Simulation summary

| crystal | space group | case | method | result | experimental value |
|---|---|---|---|---|---|
| tetragonal FrAuI2Cl(100) surface | I4/mmm | 12.2 Å slab | HSE | theoretical minimum direct energy gap 1.636 eV | - |
| 1T-HfS2 | P-3m1 | two-dimensional structure, 2L | rev-vdW-DF2 | theoretical minimum direct energy gap 1.984 eV | - |
| tetragonal SrGaAlSe4(101) surface | P4/nbm | 4.8 Å slab | HSE | theoretical minimum direct energy gap 3.516 eV | - |
| hexagonal YTlSeTe(11-20) surface | P-6m2 | 6.3 Å slab | r²SCAN | theoretical minimum direct energy gap 1.559 eV | - |
| orthorhombic SbAsTe3 | Pnma | - | sX-LDA | theoretical minimum direct energy gap 0.681 eV | - |
| monoclinic NaSO2 | P2/c | - | LDA | theoretical minimum direct energy gap 2.430 eV | - |
| rhombohedral Cs3K2AgSb2(11-20) surface | R-3m | 9.3 Å slab | r²SCAN | theoretical minimum direct energy gap 0.557 eV | - |
| Li2ZrO3 | Cmmm | (010) surface, 14.2 Å film | HSE12s | theoretical minimum direct energy gap 6.130 eV | bulk Li2ZrO3 (C2/c): smallest direct gap = 5.5 eV (powder, UV-vis diffuse reflectance) |
| MgCd2STe2 | P3m1 | (11-20) surface, 8.8 Å film | HSEsol | theoretical minimum direct energy gap 2.435 eV | - |
| rhombohedral Cs2K2HgSb2 | R-3m | - | HSE | theoretical minimum direct energy gap 1.434 eV; hole eff. mass (directional harmonic avg.) 1.184 m₀ | - |
| monoclinic TiS2 | C2/m | two-dimensional structure, 2L | r2SCAN-L | theoretical minimum direct energy gap 0.563 eV | - |
| monoclinic Ag2CdGeSe3Te(010) surface | Cm | 16.8 Å slab | GGA-PBEsol | theoretical minimum direct energy gap 0.586 eV | - |